vdW-DF-cx run on Ge1 Si1 Ta2 (No. 47) finished: atomic volume = 16.0 Å³ per atom
PET-OMAD-S (machine-learned potential) run on cubic Sc2O3, under +3.38% shear between [001] and [110] finished: E(ε) − E(0) = 3.573 meV/atom, shear component of the stress tensor = 2.884 GPa
optB88-vdW run on WS3 (tungsten sulfide) (No. 221), (111) biaxial strain, ε = -1.2% finished: mean in-plane stress (negative in compression) = -1.322 GPa
PBEsol run on MoAg (Cmmm), +1.6% biaxial strain in the (001) plane finished: cell parameter a = 3.457 Å, cell parameter along the b axis = 4.080 Å, lattice constant c = 4.544 Å, mass per unit volume = 10.56 g/cm^3, avg. NN distance r_NN = 2.674 Å, shortest bond length from Mo to its first coordination sphere = 2.674 Å
PBE+D3(BJ) run on Al2 Ga6 Se7 Te1 (No. 156), +1% biaxial (10-10) strain at constant perpendicular cell length finished: harmonic average of the effective mass of holes over crystal directions = 0.274 m_e, E(ε) − E(0) = 0.898 meV/atom, mean in-plane stress (negative in compression) = 0.696 GPa
PBEsol run on MoAl intermetallic (No. 65) finished: density of states within about 0.2 eV of the Fermi energy = 0.566 states/eV per atom, mean carrier speed at the Fermi energy = 6.631 10⁵ m/s, G_Hill = 84.23 GPa, polycrystalline Young's modulus (Hill) = 220.2 GPa, ν_VRH = 0.307, polycrystalline P-wave velocity = 6.648 km s⁻¹
r2SCAN run on NaLaVO4 (sodium lanthanum vanadium oxide) (No. 107) (remark: doubtful: it includes the strain energy of another functional's geometry) finished: ΔH_f = -2.94 eV/atom
LDA run on Co1 Ge1 Pd5 Si2 (No. 38), ε = -3% along [100], all other strain components zero finished: density of states within about 0.2 eV of the Fermi energy = 0.430 states/eV per atom
HSE06 run on LaYN2 (lanthanum yttrium nitride) (No. 123) finished: calculated bandgap = 0.54 eV
PBE run on Cu finished: atomic volume = 11.8 Å³ per atom; vs expt.: volume = 11.58 Å³/atom (diffraction)
HSE06 run on O4 Si1 Sn1 (No. 65), (001) biaxial strain, ε = +0.8% finished: calculated bandgap = 3.60 eV
PBE run on CaPbTi2O6 (calcium lead titanium oxide) (No. 99) finished: atomic volume = 13.4 Å³ per atom
MACE-MPA-0 (machine-learned potential) run on InGaAlN3 (indium gallium aluminum nitride) (No. 36) finished: G_Hill = 81.77 GPa, polycrystalline Young's modulus (Hill) = 207.6 GPa
PBEsol run on Sn3V2O8 (tin vanadium oxide), freestanding sheet, +3.6% in-plane biaxial strain finished: ionization potential = 5.70 eV
HSE06@PBE run on Hf1 S1 Te1, freestanding sheet, +1.5% in-plane biaxial strain (remark: doubtful) finished: ionization potential = 5.74 eV
PBE run on FeNiSi2 (iron nickel silicide) (No. 31) (remark: doubtful) finished: density of states within about 0.2 eV of the Fermi energy = 0.148 states/eV per atom
GFN1-xTB (tight binding) run on In4PAs3 (Cmm2), +2.4% biaxial strain in the (100) plane finished: minimum optical phonon frequency ω_min at the Γ point (imaginary modes negative) = 30.03 cm^-1
PBEsol run on CdMgPt4 intermetallic (No. 174) finished: density of states within about 0.2 eV of the Fermi energy = 0.462 states/eV per atom
PBE run on KCuZrS3 (potassium copper zirconium sulfide) (No. 63), (100) biaxial strain, ε = +2% finished: atomic volume = 22.9 Å³ per atom
PBE run on As2 Ga3 In2 P3 (No. 8), (100) biaxial strain, ε = -1.5% finished: maximum first-shell As–neighbour separation r_max = 2.661 Å, out-of-plane strain ε_⊥ for the (100) orientation = 0.938 %
SevenNet-l3i5 (machine-learned potential) run on AlN (Fm-3m) finished: atomic volume = 8.4 Å³ per atom; vs expt.: AlN (P63mc): volume = 10.43 Å³/atom (diffraction)
PBEsol run on Ru2CoNiAl4 intermetallic (No. 166) finished: density of states within about 0.2 eV of the Fermi energy = 0.209 states/eV per atom
GW (G0W0 from PBE) run on ScInGaN3 (P3m1) finished: calculated min. direct gap = 1.358 eV
r2SCAN run on ZnS (zinc sulfide) (No. 156), under uniaxial strain of +2.4% in the [1-100] direction finished: calculated min. direct gap = 2.618 eV; vs expt.: unstrained ZnS (β, F-43m): band gap = 3.6 eV (0 K)
PET-MAD-S 1.6 (machine-learned potential) run on BGaAl2Sb4 (Cm) finished: G_Hill = 36.71 GPa, polycrystalline Young's modulus (Hill) = 91.50 GPa, ν_VRH = 0.246, H_V (empirical estimate) = 5.543 GPa, polycrystalline P-wave velocity = 4.702 km s⁻¹, polycrystalline transverse sound velocity = 2.728 km s⁻¹
PET-OMat-S (machine-learned potential) run on HfTi2N3 (hafnium titanium nitride) (No. 71), under uniaxial strain of -2.4% in the [100] direction finished: atomic volume = 10.3 Å³ per atom
CHGNet 0.3.0 (machine-learned potential) run on TaTiN2 (tantalum titanium nitride) (No. 123), (001) biaxial strain, ε = +1.6% finished: minimum optical phonon frequency ω_min at the Γ point (imaginary modes negative) = -67.03 cm^-1
PBEsol run on Sr2MnSnO6 (P4/mmm) (remark: not the ground state) finished: ΔH_f = -2.30 eV/atom
PBEsol run on InGa3P4 (indium gallium phosphide) (No. 160) finished: atomic volume = 21.4 Å³ per atom
PBE run on WSi2 (Fm-3m) finished: density of states within about 0.2 eV of the Fermi energy = 0.778 states/eV per atom
PBE run on Cr1 Ge2 Mo1 Te6, freestanding sheet, ΔL/L_0 = +2% along the in-plane direction orthogonal to a shortest lattice vector, other dimensions clamped finished: conduction band minimum below the vacuum level = 4.79 eV
r2SCAN run on Ta5NbRu6 intermetallic (No. 12), at p = 4 GPa finished: calculated bandgap = 0.00 eV